DFT results

GFN1-xTB (tight binding) run on white tin (Sn) finished: volume = 22.3 Å3/atom [experimental value: volume 27.06 Å³/atom (298 K, diffraction)]
MACE-MPA-0 (machine-learned potential) run on Ta2NbN3 [P-6] finished: formation energy from the elements = -1.01 eV atom⁻¹